Computed values

PBE predicts that orthorhombic Pt3 Ru5 (space group Pmm2) has a volume of 14.5 Å³ per atom.
SevenNet-0 (machine-learned potential) predicts that HgMg7Te8 (space group Pm) has a volume of 34.8 Å³ per atom.
GFN1-xTB (tight binding) predicts that Ga2AlPAs2 (space group I-4m2) has a volume of 22.7 Å³ per atom.
PET-OMAD-S (machine-learned potential) gives trigonal C2 Si1 Ti1 (space group P3m1) a volume of 11.6 Å³ per atom.
SevenNet-l3i5 (machine-learned potential) predicts that hexagonal InN (indium mononitride) (space group P-6m2) has a volume of 13.7 Å³ per atom. In the lab, InN (P63mc) shows a volume of 15.39 Å³/atom (diffraction).
PBE predicts that W2TiRuO8 (space group P2/m) (+1% biaxial strain in the (001) plane) has a volume of 11.2 Å³ per atom.
SevenNet-0+D3(BJ) (machine-learned potential) predicts that orthorhombic Hf1 O8 Si1 Zr2 (space group Pmm2) has a volume of 10.7 Å³ per atom.
WC gives B2 SiRu a volume of 12.5 Å³ per atom.
EAM (force field) gives tetragonal Fe6 Ni1 Pt1 (space group P4/mmm) (+0.75% uniaxial deformation along [110]) (remark: doubtful: it relaxed to a cell whose proportions differ from the given one's by over 8%) a volume of 11.5 Å³ per atom.
r2SCAN predicts that anhydrite (anhydrous calcium sulfate) (space group Cmcm) (+0.8% uniaxial deformation along [100]) has a volume of 12.8 Å³ per atom. When unstrained CaSO4 (Cmcm) is measured, the volume is 12.76 Å³/atom (diffraction).
PBE+D3(BJ) gives trigonal N2 Pb1 Si1 (space group P3m1) (under biaxial strain of +1% in the (0001) plane) a volume of 15.3 Å³ per atom.
PET-MAD-S 1.6 (machine-learned potential) predicts that trigonal Ba1 F6 Ga1 Li1 (space group P-31c) has a volume of 14.5 Å³ per atom.
PET-OMat-S (machine-learned potential) gives orthorhombic Ge1 Mn2 Si1 Sr2 (space group Pmm2) a volume of 25.4 Å³ per atom.
PBE gives cubic Co1 Ga12 Ho4 (space group Im-3m) a volume of 18.4 Å³ per atom.
PBE+U predicts that orthorhombic Ca2 Co1 O8 V2 (space group Cmce) has a volume of 13.5 Å³ per atom.
PBEsol predicts that trigonal Cu1 Li1 O2 (space group P3m1) has a volume of 9.4 Å³ per atom.